First-principles data

Task: estimate the BEEF-vdW result for an O_{i}× center in Co6 Ti7 (R-3m) (supercell size: 52 atoms, chemical potential limit: Co-rich) (remark: doubtful: it includes the strain energy of another functional's geometry).
Answer: E_form -2.14 eV

Q: What does HSE give for a Co_{Ru} center in Ag1 F6 Ru1 (P-31c) (substitution level 1/6) (remark: doubtful: it includes the strain energy of another functional's geometry)?
A: The ΔE_sub is 2.73 eV.

Q: What does GGA-PBEsol give for a v_{Zn}× center (site 2 of 4) in Cu1 Hf3 Zn8 (Cm) (36-atom supercell)?
A: The density of electronic states g(E) within roughly 0.4 eV on either side of the Fermi level is 0.647 states/eV per atom.

Q: What does TM give for Hf4CuZn (P4/mmm) (remark: doubtful: it includes the strain energy of another functional's geometry)?
A: The formation energy per atom is -0.16 eV per atom.

Experimentally, Ge0.8Si0.2 (hexagonal (lonsdaleite, 2H) random alloy, P63/mmc) has a band gap of 0.57 eV (nanostructure, 4 K, photoluminescence).
Task: estimate the HSE result for a (001) slab of ordered Ge0.8Si0.2 (I4_1/amd) (14.0 Å film with H-terminated surfaces).
Answer: computed min. direct gap 1.487 eV and surface formation energy with respect to the bulk and H2 molecules 0.599 J m⁻²

Task: estimate the SOGGA result for Br6 Cs2 Mn1 Sr1 (P-3m1).
Answer: largest local magnetic moment (spin contribution) 4.412 μB

Q: What does mBEEF give for a Va_{V}× center in Ga1 Mn1 V1 (I4mm) (27-atom host supercell, chemical potentials taken from the elemental phases) (remark: doubtful: it includes the strain energy of another functional's geometry)?
A: The E_form is 1.92 eV.

Q: What does r²SCAN give for W substituting for Mo in TiNbMo (P3m1) (1 in 9)?
A: The ΔE_sub is 0.19 eV.

Task: estimate the GGA-PBEsol result for a (110) slab of Ga2 In1 Sb3 (Cmc2_1) (13.0 Å thin film).
Answer: ionization potential 4.57 eV

Task: estimate the r²SCAN result for Cd2SePo (I-42d).
Answer: electron effective mass 0.03 m_0

Q: What does GGA-PBEsol give for Np1 O1 (Fm-3m)?
A: The lattice parameter a is 4.787 Å, the ρ_calc is 15.32 g/cm^3, the avg. NN distance rNN is 2.394 Å and the mean interatomic distance between oxygen and its 6 nearest neighbouring atoms is 2.394 Å.

Task: estimate the TM result for Al1 Ce3 Co1 S7 (P6_3) (remark: doubtful).
Answer: density of electronic states g(E) within roughly 0.4 eV on either side of the Fermi level 0.793 states/eV per atom and largest local magnetic moment (spin contribution) 1.747 μB

Task: estimate the r²SCAN result for the (0001) surface of La2Pd6B (R-3m) (20.5 Å film).
Answer: density of electronic states g(E) within roughly 0.2 eV on either side of the Fermi level 0.325 states/eV per atom

Task: estimate the r²SCAN result for a Pd_{Sc} center in rock salt ScN (substitution level 1/16).
Answer: lattice parameter a 4.489 Å, average distance from the impurity site to the 6 nearest atoms 2.294 Å and lattice volume change on a per-atom basis -0.599 %

Task: estimate the GGA-PBEsol result for Cl4 In2 Rb1 Tl1 (P2/m).
Answer: bulk modulus B 22 GPa

Q: What does WC give for a neutral Y vacancy in Y3NiZn2Al3 (P-62m) (27-atom cell, from the pure elements) (remark: doubtful: it includes the strain energy of another functional's geometry)?
A: The E_form is 3.78 eV.

Task: estimate the r²SCAN result for the (100) surface of V3W3Mo2 (Immm) (7.7 Å film).
Answer: avg. NN distance rNN 2.523 Å, extent of the slab's atomic coordinates along the surface normal 6.299 Å and closest atom–atom distance 2.357 Å

Q: What does HSE give for Al3 Ni4 Zn1 (P4/mmm)?
A: The density of electronic states g(E) within roughly 0.2 eV on either side of the Fermi level is 0.310 states/eV per atom.

Task: estimate the HSE result for Sr substituting for K in K2Sc2As2O (I4/mmm) (1 in 10).
Answer: computed width of the largest electronic gap close to EF 0.616 eV and computed highest occupied to lowest unoccupied eigenvalue gap 0.000 eV

Q: What does MACE-MPA-0 (machine-learned potential) give for Al2 Ge1 Mg1 O6 (C2/c) (remark: without LO-TO splitting)?
A: The highest-frequency Γ mode without LO–TO splitting is 856 cm-1.

Task: estimate the r²SCAN+D3(BJ) result for a freestanding sheet of Hf1 Te2 (R-3m) (3 monolayers).
Answer: WF 4.82 eV

Q: What does r²SCAN+D3(BJ)-ATM+SOC give for a neutral Sn vacancy (next to 2 Sn) in Sr3AuSn3 (P-1) (28-atom cell)?
A: The density of electronic states g(E) within roughly 0.4 eV on either side of the Fermi level is 0.355 states/eV per atom.

Q: What does GGA-PBEsol give for a thin (100)-oriented layer of Ge1 Mn1 Ni4 (~11 Å thick, indexed on the ordered crystal's axes, outermost Ni replaced by Pd)?
A: The density of electronic states g(E) within roughly 0.2 eV on either side of the Fermi level is 0.772 states/eV per atom, the spin polarization near the Fermi level is 0.21 % and the largest local magnetic moment (spin contribution) is 3.264 μB.

Task: estimate the HSE result for a thin (110)-oriented layer of Bi1 Ga1 Ge2 (roughly 8 Å in thickness, outermost Bi sites occupied by Sn).
Answer: WF 4.33 eV

Task: estimate the r²SCAN result for the (10-10) surface of Hf3Ir3GaGe2 (P-62m) (16.9 Å film).
Answer: WF 4.12 eV

Experimentally, bulk O6 Ta2 Zn1 (Pbcn) has a band gap of 4.36 eV.
Task: estimate the HSE result for a (100) slab of O6 Ta2 Zn1 (P4_2/mnm) (4.7 Å thin film).
Answer: computed min. direct gap 5.088 eV

Task: estimate the r²SCAN result for the (001) surface of Ca3MgIn (Cmcm) (5.4 Å film).
Answer: avg. NN distance rNN 3.226 Å, extent of the slab's atomic coordinates along the surface normal 2.995 Å and closest atom–atom distance 3.172 Å

Q: What does r²SCAN+D3(BJ) give for a freestanding sheet of Se10 Sn1 Zr4 (C2/m) (1 monolayer)?
A: The EA is 5.39 eV.

When undoped BaZrO3 (perovskite, Pm-3m) is measured, the band gap is 5.0 eV (powder, optical spectroscopy).
Q: What does r²SCAN50 give for a Mg_{Ba} center in cubic BaZrO3 (Pm-3m) (substitution level 1/8)?
A: The computed width of the largest electronic gap close to EF is 8.339 eV and the computed highest occupied to lowest unoccupied eigenvalue gap is 8.339 eV.

Q: What does mBEEF give for a v_{In}× center in Bi1 In2 Ni6 Sb1 (P-6m2) (30-atom supercell)?
A: The density of electronic states g(E) within roughly 0.4 eV on either side of the Fermi level is 0.675 states/eV per atom.

Q: What does r²SCAN give for a (101) slab of Pd2 Ru1 Sc3 (P4/mmm) (9.2 Å thin film)?
A: The WF is 3.63 eV.

Task: estimate the r²SCAN+D3(BJ) result for the (10-11) surface of geikielite (MgTiO3) (R-3) (4.2 Å film).
Answer: EA 1.73 eV